{"compound": "hexagonal Y₃Sc₃CuSi₂", "space_group": "P-62m, #189", "method": "PBEsol", "ρ [g/cm³]": 4.420, "mean NN distance [angstrom]": 2.854, "lattice parameter along the a axis [angstrom]": 7.396, "c [angstrom]": 4.135, "average Cu-site bond length (9 nearest neighbors) [angstrom]": 2.862}
{"compound": "tetragonal TiSiC₂", "space_group": "P-4m2, #115", "system": "under 10 GPa pressure", "method": "PBEsol+DMFT", "largest lasting magnetic moment of any d shell in the paramagnetic regime [μB]": 0.000, "maximum instantaneous local moment of a d shell [μB]": 1.445}
{"compound": "CoPt3", "space_group": "Pm-3m", "system": "+3% biaxial strain in the (001) plane", "lab value": "unstrained Co0.25Pt0.75 (Pm-3m): saturation moment per atom = 0.7 μB", "method": "r2SCAN+SOC", "remark": "doubtful: the run may have ended in a false, metastable or unconverged electronic or spin state", "magnetization M [Bohr magnetons per atom]": 0.8}
{"compound": "tetragonal SbNbO₄", "space_group": "I4₁/a, #88", "method": "PBEsol", "formation energy [eV/atom]": -2.1}
{"compound": "TiVS2Te2", "space_group": "P-6m2", "system": "on the lattice of TiMoS2Te2", "method": "SCAN", "magnetization M [Bohr magnetons per atom]": 0.2}
{"compound": "AgCuSb", "space_group": "F-43m", "method": "LAK", "atomic volume [Å³ per atom]": 21}
{"compound": "tetragonal CaSn₂Sb", "space_group": "P4/mmm, #123", "system": "(001) in-plane biaxial strain of -4.5%", "method": "HSE06", "atomic volume [Å³ per atom]": 26}
{"compound": "cubic CaAg₅", "space_group": "F-43m, #216", "method": "r²SCAN", "calculated band gap Eg [eV]": 0.0}
{"compound": "tetragonal Cu₃Sc₃SiSe₈", "space_group": "P-4, #81", "method": "PBEsol", "remark": "doubtful", "average ε∞": 8.970, "directionally averaged long-wavelength refractive index": 2.995}
{"compound": "orthorhombic lanthanum trialuminide (LaAl₃)", "space_group": "Pmmn, #59", "lab value": "LaAl3 (P63/mmc): formation enthalpy = -176 kJ/mol (powder, direct calorimetry)", "method": "r2SCAN+SOC", "formation energy [eV/atom]": -0.4}
{"compound": "tetragonal FeRhSi₂", "space_group": "P4/mmm, #123", "method": "r²SCAN", "ρ [g/cm³]": 7.573, "mean NN distance [angstrom]": 2.483, "lattice parameter along the a axis [angstrom]": 4.046, "c [angstrom]": 2.879, "average Rh-site bond length (8 nearest neighbors) [angstrom]": 2.483}
{"compound": "rhombohedral LaH₂Br", "space_group": "R-3m, #166", "system": "under 6 GPa pressure", "method": "HSE06+D3", "calculated band gap Eg [eV]": 3.2}